Calculated properties

1. Sr3Fe2O5Br2 [I4/mmm], +1% biaxial strain in the (001) plane: PBE+D3(BJ) (remark: not the ground state) electronic DOS in a window of about ±0.4 eV centered on the Fermi energy 0.329 states/eV per atom, electron spin polarization in an energy window around EF -23.91 %, maximum atom-resolved spin moment 3.042 μ_B, E_strain 1.708 meV/atom, mean in-plane stress σ∥ (positive = tensile) 1.623 GPa [observed: unstrained Sr3Fe2O5Br2 (I4/mmm): ordered moment 4.07 μB (for Fe, 2 K, neutron powder diffraction)]
2. cubic perovskite lead hafnium oxide, at 8 GPa: HSE06@PBE calculated band gap 3.52 eV [observed: PbHfO3 (perovskite, Pbam) at ambient pressure: band gap 3.4 eV (optical measurement)]
3. ordered Ge0.3Si0.7 [R3m]: rVV10 me* 0.28 m0
4. MnCuCo2Pt2Ni2 [P4/mmm]: MACE-MPA-0 (machine-learned potential) second-order elastic constant C44 112.5 GPa, Voigt-Reuss-Hill Poisson ratio ν_VRH 0.300, longitudinal acoustic velocity (polycrystalline average) 4.946 km s⁻¹, polycrystalline transverse sound velocity 2.644 km s⁻¹, Debye temperature from elastic constants 376.1 K
5. ordered W0.75Mo0.25Se2, freestanding sheet: GGA-PBEsol average nearest-neighbor distance ⟨dNN⟩ 2.523 Å, thickness between the outermost atoms 3.345 Å, lattice constant a 6.545 Å, average distance from the Se site to its 3 nearest neighbors 2.523 Å
6. ordered In0.5Ga0.5N [P3m1]: LDA calculated band gap 0.49 eV [observed: In0.5Ga0.5N (alloy, wurtzite, P63mc): band gap 1.75 eV (film, 295 K, optical absorption)]
7. Ba3HfTi2O9 [P4mm], -3% uniaxial strain along [001]: MACE-MPA-0 (machine-learned potential) E_strain 6.858 meV/atom, uniaxial stress (tension positive) -6.561 GPa
8. MgCdHF3 [Cmcm], at 12 GPa: GGA-PBE atomic volume 11.3 Å3/atom
9. Co4OsN4 [P-43m]: GGA-PBE (remark: doubtful) electronic DOS in a window of about ±0.2 eV centered on the Fermi energy 0.576 states/eV per atom
10. Li2BrI [R3m]: GGA-PBEsol calculated band gap 3.93 eV
11. ordered MgSe0.25Te0.75 [P3m1], -1.5% biaxial strain in the (0001) plane, other dimensions held: GW (G₀W₀@PBE) calculated lowest direct bandgap 3.385 eV
12. LaFe2Pb2 [I4/mmm]: SevenNet-0 (machine-learned potential) ΔEf 0.08 eV per atom
13. ordered HfGe0.5Si0.5O4 [I-4], +1.6% biaxial strain in the (001) plane: SevenNet-l3i5 (machine-learned potential) atomic volume 10.4 Å3/atom
14. IrNiSi4 [P4/mmm]: GGA-PBEsol bulk modulus B 181 GPa
15. PbSi5Ge5C [Cm]: LDA (remark: doubtful: it includes the strain energy of another functional's geometry) ΔEf 0.17 eV per atom
16. WV3N4 [P-3m1]: GGA-PBEsol ΔEf -1.13 eV per atom
17. LiCo6Ge3Si3 [P-6m2], at 3 GPa: GGA-PBE atomic volume 12.2 Å3/atom
18. zinc-blende InP [F-43m], -0.75% uniaxial strain along [110]: GGA-PBEsol E_strain 0.404 meV/atom, uniaxial stress (tension positive) -0.667 GPa
19. Ga5SbAs6 [Pmm2]: GGA-PBEsol ΔEf -0.14 eV per atom
20. B2Al2Sb3As [R3m]: GGA-PBEsol electronic DOS in a window of about ±0.2 eV centered on the Fermi energy 0.085 states/eV per atom
21. delafossite copper aluminum dioxide [R-3m]: PBE+D3 atomic volume 10.1 Å3/atom [observed: volume 10.04 Å³/atom (diffraction)]
22. ordered Sn0.25Si0.75 [P-4m2]: GW (G₀W₀@PBE) calculated band gap 0.70 eV
23. indium(II) telluride [Pnnm]: GGA-PBE calculated band gap 0.00 eV [observed: InTe (I4/mcm): band gap 0.22 eV (polycrystal, optical absorption)]
24. antifluorite dipotassium hexabromorhenate, +1% biaxial strain in the (111) plane: HSE06@PBE (remark: not the ground state) calculated band gap 2.57 eV